Compound & Symmetry & Case & Method & Remark & Result & expt. \\
\hline
tungsten molybdenum oxide W3MoO12 & Pmm2 & biaxially strained by -1% in the (010) plane & PBEsol & - & volume per atom 13.8 Å^3/atom & - \\
NbNi3 & Pmmn & -3% uniaxial strain along [100] & r2SCAN & - & unit-cell parameter a 4.089 angstrom; lattice constant b 5.099 angstrom; lattice parameter c 4.564 angstrom; density ρ 9.389 g/cc; average nearest-neighbour interatomic distance 2.514 angstrom; min. Ni–1NN distance 2.498 angstrom & NbNi3 (Pmmn): a = 4.25, b = 5.11, c = 4.54 Å (diffraction, on the paper's own axes) \\
Au2HgS3SeSi & Cm & - & r2SCAN & - & ΔEf -0.26 eV per atom & - \\
CuInO6Si2 & R3 & - & r2SCAN & - & conduction-band effective mass 0.37 m_e & - \\
Ir-Ni-Cu compound Ir3Ni2Cu & P4mm & - & vdW-DF-C09 & doubtful: it includes the strain energy of another functional's geometry & ΔEf 0.11 eV per atom & - \\
PuTe & Pm-3m & - & PBEsol & - & bulk modulus K 71 GPa & PuTe (Fm-3m): bulk modulus 34 GPa (high-pressure X-ray diffraction) \\
V-Ir-Rh-Co compound VIrRhCo & Pmmm & at 4 gigapascals & WC & - & calculated bandgap 0.00 eV & - \\
TiNb2WCo2 & I4mm & +3% biaxial strain in the (001) plane, other dimensions held & PBEsol & - & electronic DOS in a window of about ±0.4 eV centered on the Fermi energy 1.157 states/eV per atom; strain-induced change in total energy 38.87 meV per atom; mean biaxial stress (tension positive) 13.38 GPa & - \\
rubidium scandium bismuth sulfide Rb2Sc2Bi2S & I4/mmm & - & PET-OMat-S (machine-learned potential) & - & elastic stiffness c44 6.54 GPa; VRH Poisson's ratio 0.241; longitudinal acoustic velocity (polycrystalline average) 2.943 km s⁻¹; shear sound speed (polycrystalline) 1.720 km s⁻¹; Debye temperature from elastic constants 175.2 K & - \\
BaSSe2V & Amm2 & FM state & r2SCAN & - & volume per atom 24.5 Å^3/atom & - \\
GeMnSe4 & C2/m & opposite spins on successive (110) layers & r²SCAN+rVV10 & - & electronic DOS in a window of about ±0.4 eV centered on the Fermi energy 0.257 states/eV per atom; max. atomic spin moment ms 3.228 μ_B; energy relative to the FM-initialized state 63.99 meV per Mn atom & - \\
In6SSe5 & P3m1 & - & rev-vdW-DF2 & - & calculated minimum direct band gap 0.182 eV & - \\